[DD-RSH-CAM with spin-orbit coupling] In2Te2Se (Cc): computed excess of the least direct gap over the band gap by DD-RSH-CAM = 0.00 eV
[r2SCAN+DMFT at 600 K with a fixed double counting, paramagnetic] orthorhombic Ti2NbB4 (Imm2), double counting: fixed, bands: r2scan, kelvin: 600: paramagnet's gap by DMFT = 0.0 eV, mass enhancement by DMFT = 1.10, electronic heat capacity coefficient γ by DMFT, per formula unit = 4.7 mJ/(mol K²), paramagnet's largest lasting local moment along one axis by DMFT = 0.05 μB, largest instantaneous local moment along one axis by DMFT = 1.69 μB
[r2SCAN+U+rVV10] Tutton's salt K2Zn(SO4)2·6H2O: density = 2.35 g/cm³, energy above competing phases = -6 meV/atom; vs measured: density = 2.2458 g/cm³ (293 K)
[DFT-r2SCAN] fcc Fe (Fm-3m): formation energy = 0.10 eV/atom
[DFT-r2SCAN] orthorhombic KGaH4 (Pnma), (110) face: surface energy = 0.17 J/m2
[DFT-r2SCAN] Ca3Ru2O7 (Cmc21), (100) surface: surface energy = 0.88 J/m2
[r2SCAN+rVV10] orthorhombic Ag2SeO4 (Fddd): density = 6.12 g/cm³, energy above competing phases = -51 meV/atom, cohesive energy = 3.49 eV/atom
[DFT-HSE06] chalcopyrite CuGaTe2: computed least direct gap = 1.32 eV, computed band gap with spin-orbit coupling = 1.07 eV; vs measured: band gap = 1.2 eV, band gap = 1.18 eV (chalcopyrite)
[derived from r2SCAN and from AFQMC on cohesion (with the RPA's size correction)] trigonal Mg2CdO3 (P-3m1): cohesive energy by AFQMC per volume = 0.422 eV/Å³
[DFT-r2SCAN] Li2InAlSe4 (I-4): shear modulus = 17 GPa, Young's modulus = 45 GPa
[r2SCAN+D4] C6F8 (P21/c), (011) surface: surface energy = 0.10 J/m2
[DFT-HSE06] monoclinic Cu2SnS3: computed band gap = 0.59 eV
[DFT-HSE06] tetragonal Hg2SnSe4 (I-4): computed band gap = 1.01 eV
[DFT-PBEsol] CrAl3 (I4/mmm), compare: mixture: volume in PBEsol = 14.14 Å³ per atom, formation energy in PBEsol = -0.132 eV per atom, largest moment on an atom in PBEsol = 1.72 μB; vs measured: CrAl3 (phase not stated): formation enthalpy = -12 kcal/mol (298 K)
[DFT-r2SCAN] orthorhombic Ca5Al2 (Ibam), (021) face: surface energy = 0.61 J/m2
[r2SCAN+U+rVV10] Al4V2O9 (P-3c1): density = 4.34 g/cm³, energy above competing phases = 36 meV/atom
[DFT-r2SCAN] YSc(BO3)2 (R-3): volume = 10.9 Å³/atom
[DFT-HSE06] Mg2AlCr3S8 (R-3m): computed band gap = 2.83 eV
[diffusion Monte Carlo on cohesion (with LDA's fixed nodes)] orthorhombic Ba(H2Se)(SeH)2 (Pmc2_1): cohesive energy by diffusion Monte Carlo = 3.04 eV per atom
[DFT-r2SCAN] orthorhombic Li5ScCl8 (Cmmm): volume = 19.7 Å³/atom
[r2SCAN+rVV10] Li2BeI4 (I-42m): formation energy = -1.05 eV/atom
[diffusion Monte Carlo on cohesion (with LDA's fixed nodes)] Ca3MgSi2O8 (P21/c): cohesive energy by diffusion Monte Carlo = 6.085 eV per atom
[DFT-HSE06] orthorhombic BaCaMgP2 (Cmc2_1): computed band gap = 1.38 eV
[r2SCAN+rVV10] triclinic Na2Sn2S3 (P-1), non-spin-polarized: computed band gap = 1.36 eV
[vdW-DF-cx] monoclinic NdRuBr (C2/m) (remark: 4f moments left out): net magnetic moment = 0.00 μB/atom
[DFT-r2SCAN] cubic BaSrMgTeO6 (F-43m): volume = 13.0 Å³/atom
[DFT-r2SCAN] CaBeSbH (P3m1): shear modulus = 43 GPa, Young's modulus = 103 GPa
[DFT-r2SCAN] orthorhombic Y3SiS2 (Immm): net magnetic moment = 0.00 μB/atom
[DFT-r2SCAN] α-Ce3Al: formation energy = -0.21 eV/atom; vs measured: formation enthalpy = -22 kcal/mol (298 K)
[spin-polarised G0W0@HSE06 (with PBEsol+U's spin-orbit coupling added)] spinel ZnFe2O4: splitting of the conduction edge between the spins by G0W0 from HSE06 with spin-orbit coupling = 0.00 eV, band gap by G0W0 from HSE06 with spin-orbit coupling = 3.71 eV, margin from the conduction edge up to the lowest empty d level by G0W0 from HSE06 with spin-orbit coupling = 0.00 eV
[DFT-r2SCAN] cubic Co2TaGa (Fm-3m): volume = 12.9 Å³/atom; vs measured: volume = 12.99 Å³/atom (diffraction)
[DFT-r2SCAN] rhombohedral Fe6CoGe (R-3m), (01-18) face: surface energy = 2.17 J/m2